Relaxed structures from a DFT study of interstitial Ti in ZrSiO4 (I41/amd)

They can include metastable forms and reference structures, such as a clean host or a free molecule. Learned potentials proposed many of the starting structures, and made any amorphous part.

A periodic cell (O168Si42TiZr42, charge +4), relaxed in r2SCAN with forces of up to 0.11 eV/Å left:
253
Lattice="-13.2452 0 5.988 -6.6226 -13.2452 0 3.3113 3.3113 14.9701" pbc="T T T"
O -4.543 -8.343 0.331
Si -3.305 -5.055 0.721
O -6.752 -10.362 1.107
O -6.772 -12.891 1.453
Si -5.856 -11.519 1.738
O -9.671 -12.817 1.819
O -3.303 -6.237 1.821
O -3.324 -3.825 1.797
Si -6.614 -4.944 2.242
Zr -3.454 -1.862 2.164
O -7.864 -8.258 2.672
O -5.418 -8.32 2.653
O -1.19 -1.807 2.654
O -5.414 -1.608 2.674
Ti -1.418 0.178 2.887
O -12.042 -11.641 3.32
O -5.388 -4.953 3.309
O -7.833 -4.933 3.313
O -7.95 -11.412 3.437
Si -6.633 -8.262 3.73
Zr -9.923 -4.919 3.74
Si -6.653 -1.638 3.739
Zr -3.312 -5.014 3.763
Zr -10.106 -11.342 3.888
O -3.325 -2.849 4.128
O -3.048 -0.395 4.078
O -9.977 -9.386 4.198
O -3.322 -7.072 4.167
O -9.938 -6.986 4.164
O -9.935 -2.826 4.16
O -0.164 -0.321 4.39
O -13.233 -9.534 4.806
O -6.619 -9.473 4.824
O -13.248 -7.088 4.817
O -6.614 -7.045 4.801
O -6.603 -2.855 4.805
O -6.649 -0.411 4.803
Zr -13.232 -5.018 5.213
Zr -6.62 -4.958 5.23
Si -9.913 -1.609 5.232
Si -3.234 -1.63 5.204
Zr -13.313 -11.596 5.268
Zr -6.602 -11.478 5.259
Si -9.943 -8.158 5.273
O -15.501 -11.602 5.582
O -4.52 -4.963 5.649
O -11.193 -11.56 5.707
O -8.747 -11.527 5.695
O -2.086 -4.957 5.653
O -11.152 -4.943 5.664
O -8.709 -4.941 5.657
O -4.483 -1.546 6.23
O -15.345 -8.32 6.299
O -4.54 -8.274 6.316
O -11.164 -8.232 6.327
O -8.711 -8.232 6.314
O -11.131 -1.596 6.311
O -8.688 -1.639 6.297
O -2.027 -1.646 6.281
O -18.07 -11.694 6.367
Zr -13.257 -8.291 6.743
Si -9.926 -4.959 6.732
Si -3.306 -4.955 6.731
Zr -13.182 -1.794 6.66
Zr -6.59 -1.661 6.72
Si -16.468 -11.632 6.848
Si -9.945 -11.568 6.782
Zr -6.622 -8.239 6.75
O -6.612 -10.379 7.148
O -6.622 -6.17 7.15
O -13.246 -3.792 7.133
O -6.597 -3.735 7.147
O -0.001 0.426 7.073
O -13.3 -10.392 7.155
O -13.25 -6.214 7.16
O -6.663 0.441 7.15
O -9.95 -10.347 7.833
O -9.934 -6.176 7.807
O -3.31 -6.172 7.804
O -9.916 -3.742 7.805
O -3.309 -3.72 7.783
O -3.303 0.44 7.812
O -16.414 -10.385 7.858
O -9.747 0.398 7.888
Si -13.226 -11.599 8.244
Zr -16.549 -8.299 8.244
Zr -9.936 -8.261 8.249
Zr -3.311 -8.268 8.22
Si -13.245 -5.004 8.233
Si -6.617 -4.953 8.226
Zr -3.298 -1.642 8.234
Si 0.003 1.621 8.204
Zr -9.853 -1.694 8.252
O -7.836 -8.28 8.647
O -11.977 -1.787 8.611
O -5.375 -1.643 8.626
O -14.468 -8.283 8.658
O -12.03 -8.304 8.656
O -5.398 -8.27 8.663
O -7.801 -1.681 8.652
O -1.203 -1.661 8.671
O -18.539 -11.502 9.208
O -11.993 -11.598 9.289
O -12.03 -4.96 9.306
O -7.838 -4.955 9.297
O -5.399 -4.968 9.296
O -14.467 -4.949 9.302
O -1.213 1.621 9.277
O 1.216 1.62 9.285
O -14.411 -11.597 9.353
Zr -9.917 -11.583 9.74
Si -13.247 -8.299 9.726
Si -6.624 -8.281 9.725
Zr -9.923 -4.972 9.73
Zr -3.314 -4.95 9.717
Si -13.14 -1.812 9.701
Si -6.581 -1.662 9.723
Zr -16.451 -11.6 9.798
Si 0.01 -1.662 9.756
O -3.306 -2.864 10.139
O -3.296 -0.431 10.149
O -16.559 -9.507 10.171
O -9.917 -9.495 10.164
O -9.934 -7.057 10.154
O -3.265 -7.047 10.155
O -9.923 -2.884 10.167
O -9.949 -0.452 10.166
O -13.245 -9.511 10.806
O -6.633 -9.504 10.797
O -13.25 -7.071 10.791
O -6.639 -7.066 10.804
O -6.593 -2.877 10.795
O -6.598 -0.443 10.795
O 0.012 -0.443 10.817
O -13.184 -2.859 10.881
Si -16.565 -8.286 11.236
Si -9.944 -8.275 11.226
Si -3.277 -8.27 11.204
Zr -13.233 -5.015 11.24
Zr -6.626 -4.965 11.215
Si -9.937 -1.665 11.242
Si -3.301 -1.651 11.221
Zr -6.587 1.643 11.24
Zr 0.004 1.644 11.213
O -17.782 -11.603 11.637
O -8.714 -4.97 11.649
O -4.535 -4.952 11.636
O -2.092 -4.936 11.637
O -4.512 1.658 11.647
O -15.332 -11.6 11.678
O -11.155 -4.975 11.653
O -2.071 1.665 11.652
O 2.091 1.689 11.657
O -15.344 -8.276 12.298
O -11.159 -8.274 12.296
O -8.728 -8.273 12.312
O -4.536 -8.264 12.252
O -8.722 -1.662 12.312
O -4.519 -1.653 12.297
O -2.083 -1.656 12.297
O -11.188 -1.62 12.281
Zr -13.251 -8.298 12.705
Zr -6.677 -8.283 12.689
Si -9.932 -4.965 12.723
Si -3.314 -4.926 12.697
Zr -6.613 -1.664 12.714
Zr 0.004 -1.676 12.727
Si -9.945 1.65 12.735
Si -3.294 1.663 12.719
Zr -13.225 -1.723 12.826
O -13.245 -10.38 13.146
O -13.245 -6.206 13.141
O -6.621 -3.753 13.137
O -6.622 0.428 13.141
O 0.012 0.427 13.148
O -6.602 -10.364 13.156
O -6.636 -6.205 13.154
O -13.244 -3.774 13.173
O -3.313 -6.172 13.745
O -16.581 -10.37 13.795
O -9.931 -10.366 13.796
O -9.922 -6.183 13.801
O -9.949 -3.741 13.792
O -3.315 -3.739 13.803
O -9.95 0.431 13.8
O -3.305 0.445 13.793
Zr -3.464 -8.196 14.075
Zr -9.947 -8.269 14.214
Si -13.244 -5.003 14.232
Si -6.633 -4.968 14.209
Zr -9.91 -1.655 14.232
Zr -3.311 -1.643 14.209
Si -6.641 1.645 14.213
Si 0.018 1.649 14.207
O -14.466 -8.288 14.618
O -12.018 -8.284 14.624
O -5.426 -8.242 14.616
O -1.215 -1.698 14.635
O -7.834 -1.646 14.643
O -5.393 -1.639 14.641
O -7.848 -8.342 14.696
O -12.021 -1.666 14.662
O -14.464 -4.98 15.297
O -12.026 -4.987 15.301
O -7.844 -4.95 15.293
O -5.413 -4.974 15.288
O -7.856 1.65 15.29
O -5.42 1.65 15.286
O -1.217 1.646 15.286
O 1.222 1.62 15.311
Si -13.246 -8.282 15.669
Si -6.615 -8.232 15.724
Zr -9.94 -4.96 15.715
Zr -3.331 -4.922 15.709
Si -6.613 -1.632 15.708
Zr -9.943 1.656 15.713
Zr -3.364 1.661 15.687
O -16.524 -9.493 16.141
O -9.947 -9.507 16.139
O -9.921 -7.062 16.143
O -9.928 -2.874 16.142
O -3.308 -2.859 16.146
O -3.286 -0.411 16.141
O -9.926 -0.429 16.151
O -13.237 -9.495 16.754
O -13.242 -7.069 16.756
O -6.688 -7.056 16.828
O -13.236 -2.885 16.804
O -6.611 -2.848 16.782
O -6.624 -0.415 16.786
Si -9.937 -8.285 17.194
Zr -13.254 -4.961 17.211
Zr -6.635 -4.895 17.193
Si -9.926 -1.654 17.215
Zr -6.646 1.652 17.201
O -11.165 -5 17.648
O -8.716 -4.968 17.64
O -8.718 1.7 17.648
O -4.55 1.673 17.633
O -15.338 -8.279 18.344
O -11.147 -8.27 18.275
O -11.143 -1.665 18.292
O -8.707 -1.656 18.29
Zr -13.19 -8.278 18.57
Si -9.939 -4.991 18.708
Si -9.936 1.695 18.713
O -13.319 -6.25 19.144
O -13.249 -3.788 19.139
O -6.663 2.937 19.143
O -9.913 0.447 19.768
O -9.948 2.9 19.833
Si -13.262 -5.012 20.206
O -12.013 -1.693 20.627

A periodic cell (O168Si42TiZr42, charge +2, atomic moments summing to 1.7 μB), relaxed in r2SCAN:
253
Lattice="-13.2452 0 5.988 -6.6226 -13.2452 0 3.3113 3.3113 14.9701" pbc="T T T"
O -4.531 -8.284 0.332
Si -3.31 -4.95 0.743
O -6.747 -10.316 1.143
O -6.939 -12.765 1.21
O -9.928 -12.8 1.821
O -3.306 -6.167 1.818
O -3.321 -3.734 1.818
Si -6.799 -11.479 2.239
Si -6.624 -4.949 2.253
Zr -3.363 -1.652 2.25
O -7.845 -8.272 2.681
O -5.403 -8.283 2.661
O -1.249 -1.711 2.661
O -5.423 -1.64 2.674
O -12.029 -11.591 3.309
O -7.842 -4.956 3.327
O -5.403 -4.963 3.323
O -7.86 -11.475 3.418
Si -6.616 -8.282 3.744
Zr -9.932 -4.975 3.747
Zr -3.313 -4.953 3.746
Si -6.638 -1.656 3.748
Zr -9.97 -11.578 3.757
O -9.95 -9.501 4.166
O -9.939 -7.062 4.17
O -3.316 -7.049 4.165
O -9.963 -2.867 4.184
O -3.32 -2.866 4.164
O -3.298 -0.426 4.165
O -13.232 -9.511 4.807
O -6.567 -9.525 4.796
O -13.246 -7.076 4.808
O -6.621 -7.07 4.823
O -6.611 -2.874 4.818
O -6.635 -0.433 4.818
O -0.024 -0.407 4.782
Zr -13.214 -11.59 5.221
Si -9.936 -8.283 5.24
Zr -13.245 -5.013 5.221
Zr -6.616 -4.97 5.242
Si -9.894 -1.65 5.245
Si -3.294 -1.649 5.236
Zr -6.665 -11.587 5.306
O -15.322 -11.478 5.563
O -11.154 -11.597 5.67
O -8.724 -11.597 5.697
O -11.156 -4.983 5.665
O -8.712 -4.976 5.666
O -4.527 -4.968 5.665
O -2.089 -4.959 5.66
O -17.829 -11.738 5.979
O -15.336 -8.278 6.299
O -11.153 -8.29 6.315
O -8.707 -8.303 6.302
O -4.536 -8.262 6.319
O -8.682 -1.714 6.321
O -2.068 -1.656 6.299
O -11.13 -1.587 6.336
O -4.509 -1.645 6.309
Si -16.382 -11.481 6.741
Zr -13.243 -8.293 6.736
Zr -6.621 -8.267 6.742
Si -9.933 -5.007 6.731
Si -3.307 -4.967 6.737
Zr -13.415 -1.79 6.676
Zr -6.569 -1.665 6.732
Si -9.946 -11.601 6.758
O -13.256 -10.384 7.159
O -6.625 -10.378 7.166
O -13.247 -6.214 7.156
O -6.624 -6.187 7.163
O -13.235 -3.793 7.152
O -6.607 -3.749 7.163
O -6.632 0.433 7.16
O 0.005 0.439 7.165
Ti -11.592 0.075 7.48
O -9.944 -10.38 7.819
O -16.435 -10.319 7.838
O -9.929 -6.216 7.808
O -3.307 -6.185 7.813
O -9.941 -3.793 7.816
O -3.302 -3.747 7.808
O -3.312 0.422 7.818
O -9.622 0.477 7.769
Si -13.222 -11.597 8.238
Zr -9.935 -8.299 8.233
Zr -3.315 -8.27 8.236
Zr -16.55 -8.225 8.236
Si -13.243 -5.007 8.237
Si -6.617 -4.968 8.237
Zr -3.277 -1.664 8.238
Si -0.001 1.653 8.249
Zr -9.763 -1.789 8.294
O -12.046 -1.586 8.633
O -14.466 -8.275 8.66
O -12.027 -8.293 8.657
O -7.841 -8.284 8.654
O -5.401 -8.277 8.663
O -7.756 -1.678 8.672
O -5.35 -1.651 8.661
O -1.197 -1.657 8.653
O -18.596 -11.74 8.985
O -14.426 -11.575 9.34
O -12.008 -11.599 9.306
O -14.464 -4.971 9.303
O -12.02 -4.985 9.302
O -7.841 -4.96 9.305
O -5.399 -4.972 9.31
O -1.222 1.651 9.311
O 1.219 1.659 9.314
Si -13.244 -8.281 9.73
Si -6.625 -8.278 9.73
Zr -9.929 -5.011 9.743
Zr -3.308 -4.964 9.731
Si 0.02 -1.654 9.729
Si -13.282 -1.648 9.725
Zr -3.308 1.644 9.74
Zr -16.468 -11.545 9.758
Si -6.544 -1.656 9.753
O -9.918 -0.441 10.119
O -16.575 -9.488 10.165
O -9.935 -9.51 10.157
O -9.937 -7.074 10.153
O -3.281 -7.058 10.172
O -9.899 -2.886 10.171
O -3.295 -2.878 10.159
O -3.29 -0.441 10.162
O -13.246 -9.498 10.806
O -6.625 -9.497 10.803
O -13.245 -7.059 10.8
O -6.629 -7.059 10.803
O -13.214 -2.866 10.785
O -6.581 -2.875 10.816
O -6.589 -0.43 10.81
O 0.016 -0.436 10.801
Si -16.565 -8.261 11.234
Si -9.945 -8.292 11.226
Si -3.286 -8.278 11.239
Zr -13.243 -4.973 11.223
Zr -6.618 -4.966 11.231
Si -3.298 -1.66 11.233
Si -9.921 -1.641 11.227
Zr -6.599 1.661 11.245
Zr -0.009 1.655 11.228
O -17.786 -11.593 11.59
O -11.15 -4.968 11.644
O -8.712 -4.978 11.649
O -2.086 -4.953 11.646
O -15.351 -11.579 11.651
O -4.528 -4.965 11.654
O -4.53 1.653 11.653
O -2.096 1.657 11.657
O 2.086 1.676 11.657
O -15.342 -8.273 12.299
O -11.164 -8.281 12.296
O -8.727 -8.28 12.298
O -4.524 -8.275 12.301
O -4.519 -1.653 12.306
O -2.082 -1.658 12.306
O -11.151 -1.636 12.28
O -8.703 -1.634 12.296
Si -16.588 -11.584 12.713
Zr -13.251 -8.274 12.717
Zr -6.655 -8.27 12.708
Si -9.932 -4.963 12.722
Si -3.305 -4.951 12.717
Zr -13.23 -1.666 12.725
Zr -6.608 -1.654 12.734
Zr 0.001 -1.66 12.722
Si -3.315 1.659 12.728
O -6.654 -10.363 13.144
O -13.246 -6.183 13.143
O -6.625 -6.183 13.147
O -13.237 -3.746 13.139
O -6.628 -3.743 13.149
O -0.036 0.436 13.139
O -13.255 -10.368 13.151
O -6.633 0.441 13.15
O -16.594 -10.364 13.784
O -9.955 -10.365 13.794
O -9.938 -6.181 13.794
O -3.296 -6.177 13.787
O -9.931 -3.737 13.786
O -3.306 -3.739 13.799
O -9.963 0.442 13.783
O -3.323 0.44 13.799
Zr -9.947 -8.273 14.212
Zr -3.407 -8.234 14.194
Si -13.242 -4.964 14.216
Si -6.626 -4.962 14.22
Zr -9.922 -1.651 14.218
Zr -3.307 -1.64 14.222
Si -6.641 1.659 14.223
Si -0.077 1.657 14.202
O -14.471 -8.282 14.637
O -12.029 -8.277 14.64
O -7.866 -8.278 14.643
O -5.448 -8.256 14.611
O -12.011 -1.654 14.638
O -1.218 -1.651 14.644
O -7.839 -1.647 14.649
O -5.4 -1.648 14.651
O -14.46 -4.964 15.291
O -12.024 -4.964 15.291
O -7.843 -4.965 15.294
O -5.405 -4.952 15.291
O 1.135 1.639 15.282
O -7.861 1.657 15.295
O -5.427 1.658 15.301
O -1.272 1.667 15.292
Si -13.251 -8.281 15.7
Si -6.652 -8.273 15.713
Zr -9.933 -4.961 15.711
Zr -3.319 -4.912 15.715
Si -6.62 -1.651 15.723
Zr -9.943 1.66 15.717
Zr -3.345 1.661 15.718
O -9.937 -9.498 16.132
O -9.928 -7.053 16.13
O -9.93 -2.871 16.137
O -3.312 -2.855 16.148
O -9.93 -0.427 16.145
O -3.316 -0.422 16.15
O -16.532 -9.497 16.155
O -13.255 -9.495 16.786
O -13.249 -7.067 16.784
O -6.618 -7.059 16.79
O -13.234 -2.875 16.788
O -6.62 -2.869 16.797
O -6.627 -0.432 16.8
Si -9.927 -8.276 17.19
Zr -13.248 -4.956 17.205
Zr -6.627 -4.959 17.214
Si -9.931 -1.654 17.211
Zr -6.635 1.646 17.215
O -11.162 -4.988 17.642
O -8.717 -4.969 17.631
O -8.714 1.673 17.658
O -4.553 1.656 17.654
O -15.333 -8.287 18.349
O -11.148 -8.283 18.253
O -11.151 -1.667 18.285
O -8.714 -1.657 18.29
Zr -13.209 -8.276 18.645
Si -9.934 -4.982 18.703
Si -9.942 1.669 18.713
O -13.246 -3.759 19.128
O -13.301 -6.215 19.153
O -6.596 2.903 19.169
O -9.966 0.423 19.768
O -9.946 2.869 19.822
Si -13.253 -4.972 20.206
O -12.022 -1.644 20.631

A periodic cell (O168Si42TiZr42, atomic moments summing to 1.7 μB), relaxed in r2SCAN:
253
Lattice="-13.2452 0 5.988 -6.6226 -13.2452 0 3.3113 3.3113 14.9701" pbc="T T T"
O -4.528 -8.268 0.331
Si -3.311 -4.951 0.746
O -6.998 -12.753 1.222
O -6.71 -10.311 1.151
O -9.949 -12.79 1.827
O -3.304 -6.169 1.821
O -3.327 -3.738 1.823
Si -6.79 -11.482 2.246
Zr -3.336 -1.646 2.237
Si -6.623 -4.953 2.251
O -7.844 -8.271 2.68
O -5.404 -8.269 2.664
O -1.263 -1.71 2.698
O -5.416 -1.641 2.668
O -12.036 -11.582 3.311
O -7.843 -4.961 3.321
O -5.403 -4.968 3.321
O -7.887 -11.459 3.405
Si -6.616 -8.274 3.744
Zr -9.937 -4.972 3.743
Zr -3.31 -4.95 3.748
Si -6.628 -1.653 3.748
Zr -9.968 -11.582 3.758
O -9.954 -9.5 4.167
O -9.934 -7.064 4.167
O -3.313 -7.049 4.173
O -9.942 -2.875 4.154
O -3.332 -2.872 4.173
O -3.312 -0.425 4.172
O -13.225 -9.502 4.807
O -6.576 -9.508 4.805
O -13.244 -7.064 4.812
O -6.621 -7.062 4.822
O -6.604 -2.876 4.814
O -6.622 -0.428 4.814
O -0.025 -0.423 4.797
Zr -13.211 -11.587 5.223
Si -9.936 -8.283 5.24
Zr -13.241 -4.978 5.238
Zr -6.62 -4.963 5.243
Si -9.906 -1.669 5.237
Si -3.307 -1.65 5.239
Zr -6.638 -11.591 5.266
O -15.286 -11.464 5.585
O -11.143 -11.585 5.671
O -8.71 -11.597 5.695
O -11.147 -4.993 5.655
O -8.711 -4.977 5.663
O -4.528 -4.973 5.668
O -2.088 -4.963 5.667
O -17.75 -11.641 5.837
O -15.334 -8.275 6.303
O -11.151 -8.289 6.316
O -8.707 -8.301 6.301
O -4.532 -8.264 6.322
O -11.141 -1.662 6.296
O -8.675 -1.707 6.288
O -2.079 -1.657 6.304
O -4.519 -1.646 6.317
Si -16.386 -11.476 6.741
Zr -13.242 -8.288 6.734
Zr -6.621 -8.273 6.739
Si -9.933 -5.004 6.735
Si -3.308 -4.969 6.74
Zr -13.338 -1.728 6.716
Zr -6.6 -1.655 6.749
Si -9.93 -11.596 6.755
O -13.235 -3.812 7.145
O -13.243 -10.373 7.165
O -6.619 -10.374 7.16
O -13.246 -6.226 7.17
O -6.624 -6.19 7.166
O -6.604 -3.752 7.161
O -6.609 0.446 7.158
O 0.006 0.438 7.161
Ti -11.592 0.113 7.463
O -9.935 -10.376 7.82
O -16.467 -10.309 7.84
O -9.928 -6.229 7.799
O -3.308 -6.187 7.816
O -9.94 -3.813 7.825
O -3.303 -3.751 7.813
O -3.308 0.429 7.819
O -9.574 0.498 7.769
Si -13.223 -11.589 8.241
Zr -9.933 -8.291 8.239
Zr -3.313 -8.276 8.241
Zr -16.551 -8.236 8.248
Si -13.243 -5.002 8.236
Si -6.617 -4.968 8.237
Zr -3.287 -1.66 8.235
Si 0.001 1.655 8.239
Zr -9.85 -1.724 8.252
O -14.464 -8.276 8.666
O -12.023 -8.293 8.665
O -7.838 -8.285 8.656
O -5.4 -8.277 8.664
O -7.757 -1.654 8.652
O -5.345 -1.654 8.675
O -1.203 -1.655 8.655
O -12.044 -1.649 8.664
O -18.662 -11.664 9.122
O -14.42 -11.553 9.346
O -12.003 -11.596 9.307
O -14.464 -4.973 9.309
O -12.029 -4.995 9.315
O -7.834 -4.97 9.311
O -5.397 -4.97 9.309
O -1.219 1.655 9.307
O 1.22 1.659 9.305
Zr -16.503 -11.577 9.736
Si -13.242 -8.281 9.735
Si -6.622 -8.278 9.732
Zr -9.932 -4.975 9.729
Zr -3.309 -4.967 9.737
Si -13.273 -1.665 9.732
Si -6.569 -1.652 9.739
Si 0.013 -1.655 9.731
Zr -3.306 1.65 9.739
O -16.572 -9.491 10.169
O -9.932 -9.504 10.163
O -9.933 -7.065 10.154
O -3.291 -7.06 10.171
O -9.91 -2.896 10.188
O -3.291 -2.879 10.162
O -9.915 -0.427 10.156
O -3.288 -0.437 10.164
O -13.237 -9.495 10.815
O -6.623 -9.498 10.802
O -13.248 -7.062 10.809
O -6.623 -7.059 10.804
O -13.23 -2.873 10.814
O -6.593 -2.871 10.813
O -6.593 -0.433 10.813
O 0.009 -0.435 10.8
Si -16.561 -8.269 11.235
Si -9.939 -8.28 11.227
Si -3.296 -8.281 11.242
Zr -13.24 -4.97 11.229
Zr -6.624 -4.963 11.23
Si -9.924 -1.65 11.225
Si -3.298 -1.658 11.232
Zr -6.612 1.66 11.238
Zr -0.002 1.658 11.227
O -17.783 -11.592 11.616
O -2.089 -4.958 11.65
O 2.086 1.66 11.643
O -15.345 -11.581 11.653
O -11.154 -4.973 11.655
O -8.711 -4.976 11.654
O -4.529 -4.966 11.654
O -4.532 1.655 11.653
O -2.096 1.657 11.656
O -15.339 -8.274 12.305
O -11.159 -8.273 12.3
O -8.722 -8.275 12.3
O -4.527 -8.279 12.302
O -4.52 -1.654 12.302
O -2.082 -1.655 12.307
O -11.149 -1.641 12.294
O -8.707 -1.645 12.305
Si -16.576 -11.586 12.716
Zr -13.248 -8.276 12.724
Zr -6.635 -8.271 12.718
Si -9.933 -4.965 12.722
Si -3.307 -4.963 12.722
Zr -13.233 -1.662 12.726
Zr -6.617 -1.653 12.727
Zr 0.007 -1.652 12.723
Si -3.317 1.659 12.727
O -6.651 -10.365 13.14
O -6.632 -6.177 13.144
O -6.626 -3.74 13.149
O -0.028 0.442 13.141
O -13.251 -10.367 13.154
O -13.247 -6.187 13.152
O -13.24 -3.746 13.154
O -6.63 0.44 13.153
O -16.581 -10.365 13.789
O -9.957 -10.363 13.791
O -9.937 -6.18 13.798
O -3.296 -6.18 13.792
O -9.933 -3.742 13.791
O -3.308 -3.739 13.794
O -9.951 0.442 13.789
O -3.326 0.439 13.796
Zr -9.943 -8.273 14.215
Zr -3.363 -8.276 14.227
Si -13.243 -4.967 14.223
Si -6.626 -4.96 14.219
Zr -9.927 -1.652 14.216
Zr -3.309 -1.644 14.22
Si -6.637 1.658 14.224
Si -0.056 1.662 14.214
O -14.469 -8.281 14.646
O -12.03 -8.274 14.648
O -7.869 -8.279 14.647
O -5.452 -8.234 14.608
O -12.014 -1.654 14.645
O -7.841 -1.654 14.649
O -5.401 -1.653 14.646
O -1.221 -1.649 14.647
O -14.461 -4.969 15.297
O -12.025 -4.969 15.296
O -7.844 -4.962 15.292
O -5.407 -4.951 15.291
O -7.857 1.658 15.293
O -5.421 1.66 15.3
O -1.28 1.665 15.278
O 1.131 1.66 15.302
Si -13.251 -8.279 15.715
Si -6.648 -8.268 15.712
Zr -9.934 -4.961 15.715
Zr -3.314 -4.928 15.706
Si -6.621 -1.653 15.718
Zr -9.941 1.657 15.719
Zr -3.336 1.663 15.721
O -9.94 -9.494 16.134
O -9.932 -7.051 16.136
O -9.933 -2.872 16.137
O -3.312 -2.857 16.144
O -9.931 -0.432 16.142
O -3.316 -0.425 16.147
O -16.542 -9.497 16.151
O -13.254 -9.496 16.793
O -13.253 -7.062 16.793
O -6.627 -7.05 16.787
O -13.241 -2.876 16.788
O -6.618 -2.872 16.792
O -6.624 -0.433 16.788
Si -9.939 -8.274 17.198
Zr -13.247 -4.961 17.215
Zr -6.625 -4.962 17.215
Si -9.932 -1.655 17.213
Zr -6.634 1.65 17.216
O -11.157 -4.976 17.644
O -8.717 -4.96 17.632
O -8.718 1.666 17.647
O -4.543 1.658 17.651
O -15.331 -8.29 18.326
O -11.158 -8.283 18.259
O -11.155 -1.669 18.28
O -8.711 -1.661 18.282
Zr -13.231 -8.28 18.69
Si -9.931 -4.968 18.709
Si -9.946 1.655 18.713
O -13.283 -6.194 19.145
O -13.247 -3.749 19.132
O -6.6 2.887 19.157
O -9.965 0.409 19.75
O -9.963 2.875 19.783
Si -13.25 -4.963 20.209
O -12.029 -1.653 20.629
